Task: estimate the a Pourbaix diagram (r²SCAN, with tabulated energies of ions and oxides) result for Mn5Co3B32 (space group #10) (pH: 0).
Answer: aqueous decomposition free energy ΔG_pbx at 0.3 V and pH 0 3.52 eV per atom, proportion of atoms other than O and H forming aqueous or gaseous species at 0.3 V and pH 0 100 % and PBR based on oxygen-containing solid products (pH 0, 0.3 V) 0.0